Simulation summary

Task: estimate the rVV10 result for rhombohedral ScCuO₂ (-0.8% uniaxial deformation along [1-100]).
Answer: cell volume per atom 13.1 A^3/atom
In experiments on unstrained ScCuO2 (R-3m), the volume is 12.75 Å³/atom (diffraction).

Q: What does SevenNet-l3i5 (machine-learned potential) give for CaPbCdO₂Br₂ (Cm, monoclinic)?
A: The Hill shear modulus is 11.03 GPa, the Young's modulus (Voigt–Reuss–Hill average) is 29.13 GPa, the polycrystalline Poisson's ratio ν (Hill average) is 0.321, the v_L (polycrystal) is 2.718 km s⁻¹, the S-wave velocity of the polycrystalline material is 1.395 km s⁻¹ and the Debye temperature derived from elastic moduli is 163.4 K.

Q: What does r2SCAN meta-GGA give for Zr3Rh6Fe2Co (C2/m) (remark: not the ground state; doubtful; without LO-TO splitting)?
A: The maximum zone-center phonon frequency (no LO-TO splitting) is 247 cm-1.

Q: What does DFT (PBEsol) give for ScTiSnN (P-3m1, trigonal) (remark: without LO-TO splitting)?
A: The maximum zone-center phonon frequency (no LO-TO splitting) is 569 cm-1.